First-principles data

Calculations on the (11-20) surface of MnPdTe2 in P-3m1 (6.2 Å film) with DFT (PBEsol) yield an electronic DOS in a window of about ±0.2 eV centered on the Fermi energy of 0.514 states/eV per atom, a degree of spin polarisation around E<sub>F</sub> of 26.94 % and a max. atomic spin moment m<sub>s</sub> of 3.487 Bohr magnetons.
Calculations on α-Co in #194 with DFT (PBE) yield an electronic DOS in a window of about ±0.2 eV centered on the Fermi energy of 0.811 states/eV per atom, an average v<sub>F</sub> of 3.885 10⁵ m/s, a degree of spin polarisation around E<sub>F</sub> of -63.27 % and a max. atomic spin moment m<sub>s</sub> of 1.683 Bohr magnetons. In experiments on it, the ordered moment is 1.71 μB (powder, for Co).
With DFT (PBEsol), we obtain for the (010) face of titanium arsenide TiAs<sub>2</sub> in #58 (9.8 Å thick layer) an electronic DOS in a window of about ±0.2 eV centered on the Fermi energy of 0.698 states/eV per atom.
With DFT (PBE), we obtain for a sheet of CaNiPI in R3m (2 layers) an electronic DOS in a window of about ±0.2 eV centered on the Fermi energy of 0.802 states/eV per atom, a degree of spin polarisation around E<sub>F</sub> of 10.00 % and a max. atomic spin moment m<sub>s</sub> of 0.274 Bohr magnetons.
Calculations on the (110) surface of half-Heusler NiMnSb in F-43m (8.2 Å film) with DFT (r2SCAN) yield an electronic DOS in a window of about ±0.2 eV centered on the Fermi energy of 0.365 states/eV per atom, a degree of spin polarisation around E<sub>F</sub> of 54.46 % and a max. atomic spin moment m<sub>s</sub> of 4.039 Bohr magnetons.
With DFT (PBE), we obtain for the (100) face of lanthanum scandium silicide LaScSi in #139 (8.7 Å thick layer) an electronic DOS in a window of about ±0.2 eV centered on the Fermi energy of 1.493 states/eV per atom.
With DFT (PBE), we obtain for the (11-20) face of ordered Hf<sub>0.5</sub>Zr<sub>0.5</sub>RuSb in #160 (8.8 Å thick layer) an electronic DOS in a window of about ±0.2 eV centered on the Fermi energy of 0.827 states/eV per atom.
With DFT (r2SCAN), we obtain for the (100) face of D022 VAl<sub>3</sub> in #139 (3.7 Å thick layer) an electronic DOS in a window of about ±0.2 eV centered on the Fermi energy of 0.599 states/eV per atom, a degree of spin polarisation around E<sub>F</sub> of -4.69 % and a max. atomic spin moment m<sub>s</sub> of 1.810 Bohr magnetons.
Calculations on L21 ScCu<sub>2</sub>In with DFT (PBEsol) yield an electronic DOS in a window of about ±0.2 eV centered on the Fermi energy of 0.360 states/eV per atom and an average v<sub>F</sub> of 6.025 10⁵ m/s.
Calculations on the titanium tin sulfide TiSnS<sub>4</sub> in #12 with DFT (LDA) yield an electronic DOS in a window of about ±0.2 eV centered on the Fermi energy of 0.221 states/eV per atom.
Calculations on the (10-10) surface of ZrReSi in P-62m (12.0 Å film) with DFT (PBEsol) yield an electronic DOS in a window of about ±0.2 eV centered on the Fermi energy of 0.548 states/eV per atom.
With DFT (PBE), we obtain for the (11-20) face of titanium molybdenum nitride TiMoN<sub>2</sub> in #187 (5.7 Å thick layer) an electronic DOS in a window of about ±0.2 eV centered on the Fermi energy of 0.867 states/eV per atom.
With DFT (r2SCAN), we obtain for a (100) surface slab of yttrium nickel germanide Y<sub>2</sub>Ni<sub>2</sub>Ge (film thickness ~8 Å, plane indexed on the ordered lattice) an electronic DOS in a window of about ±0.2 eV centered on the Fermi energy of 0.670 states/eV per atom.
Calculations on L21 MnNi<sub>2</sub>Sb with DFT (PBEsol) yield an electronic DOS in a window of about ±0.2 eV centered on the Fermi energy of 0.541 states/eV per atom, an average v<sub>F</sub> of 4.616 10⁵ m/s, a degree of spin polarisation around E<sub>F</sub> of -8.26 % and a max. atomic spin moment m<sub>s</sub> of 3.373 Bohr magnetons.
With AM05, we obtain for the (10-10) face of 1T-PtTe<sub>2</sub> (7.0 Å thick layer) an electronic DOS in a window of about ±0.2 eV centered on the Fermi energy of 0.193 states/eV per atom.
With DFT (r2SCAN), we obtain for the yttrium nickel silicide YNi<sub>2</sub>Si<sub>2</sub> in #139 an electronic DOS in a window of about ±0.2 eV centered on the Fermi energy of 0.572 states/eV per atom.